Formula  Symmetry  Method  Result  experiment
MgZn$_2$P$_2$  P$\bar{3}$m1  DFT (r2SCAN)  static dielectric constant 25.5  -
bismuth sulfoiodide (BiSI)  P3m1  r²SCAN+D4  ΔE$_f$ -0.46 eV per atom  BiSI (Pnma): formation enthalpy = -121.2 kJ/mol (powder, 298 K, EMF with an ionic-liquid electrolyte)